First-principles data

optB88-vdW run on carbon dioxide [Cmce] finished: K_0 = 12 GPa [measured: CO2 (Pa-3): bulk modulus 8 GPa (from measured speeds of sound)]
PET-OMat-S (machine-learned potential) run on Ni3Co [I4/mmm] finished: K_0 = 192 GPa
r²SCAN run on SnGa2MgN4 [Pmm2] finished: K_0 = 158 GPa
SOGGA run on Pd3Ir [Pm-3m], in the IrRh3 lattice finished: K_0 = 336 GPa
EAM (force field) run on PtNi3Co4 [P2/m] finished: K_0 = 184 GPa
PBEsol run on hexagonal zirconium monoxide finished: K_0 = 215 GPa
MACE-MPA-0 (machine-learned potential) run on Co3PtNb2 [R-3m] finished: K_0 = 230 GPa
SevenNet-l3i5 (machine-learned potential) run on Co2Ag3Ti3 [R-3m] finished: K_0 = 143 GPa
SevenNet-l3i5 (machine-learned potential) run on Au3Li2Gd [P4/mmm] finished: K_0 = 58 GPa
MACE-MPA-0 (machine-learned potential) run on CuPbSbTe3 [P21/m] finished: K_0 = 17 GPa
HSE12s run on Au2AlGaO4 [R-3m], on the lattice of Ag2AlGaO4 finished: K_0 = 196 GPa
PBEsol run on W6Hf7O30 [P3] finished: K_0 = 109 GPa
PBEsol run on Ni3GeS4 [Pmm2] finished: K_0 = 100 GPa
MACE-MPA-0 (machine-learned potential) run on NaCl-type uranium arsenide finished: K_0 = 90 GPa [measured: bulk modulus 90 GPa]
PET-OMAD-S (machine-learned potential) run on Sn2PdCa [Pnma] finished: K_0 = 66 GPa
MEAM (force field) run on NiCo2Fe [I-4m2] finished: K_0 = 207 GPa
PBEsol run on Cu2Rh4Sc2B [I4/mmm] finished: K_0 = 191 GPa
PET-OMat-S (machine-learned potential) run on V2NbSi6 [C222] finished: K_0 = 172 GPa
HSE06 run on LiGeBiTe3 [P3m1] finished: K_0 = 33 GPa
PET-MAD-S 1.6 (machine-learned potential) run on MgHgZn3S5 [Imm2] finished: K_0 = 67 GPa
rev-vdW-DF2 run on As2S2Se [R-3m], on the lattice of Sc2S2Se finished: K_0 = 31 GPa
MACE-MPA-0 (machine-learned potential) run on uranium dibismuthide [Pnma] finished: K_0 = 57 GPa
PET-MAD-S 1.6 (machine-learned potential) run on Pb11Sn2Si [R3m] finished: K_0 = 34 GPa
MEAM (force field) run on rock-salt titanium monocarbide [Fm-3m] finished: K_0 = 243 GPa [measured: bulk modulus 242 GPa (rock-salt)]
PET-OMat-S (machine-learned potential) run on TaWIrPt5 [Amm2], on the lattice of TaWIrCo5 finished: K_0 = 803 GPa
HSE06 run on Al2ZnTa [I4/mmm] finished: K_0 = 139 GPa
PET-MAD-S 1.6 (machine-learned potential) run on HfVMo2N4 [P3m1] finished: K_0 = 293 GPa
PET-OMat-S (machine-learned potential) run on WTaSi3C5 [P3m1] finished: K_0 = 204 GPa
PBEsol run on CdGa2SnAs4 [I-42m] finished: K_0 = 62 GPa
PET-OMat-S (machine-learned potential) run on Rb2LiMnH6 [P-3m1] finished: K_0 = 15 GPa
r²SCAN run on Rb2GeSe2O8 [R-3m] finished: K_0 = 47 GPa
PET-OMat-S (machine-learned potential) run on ErCoAlGa [Cmc21] finished: K_0 = 91 GPa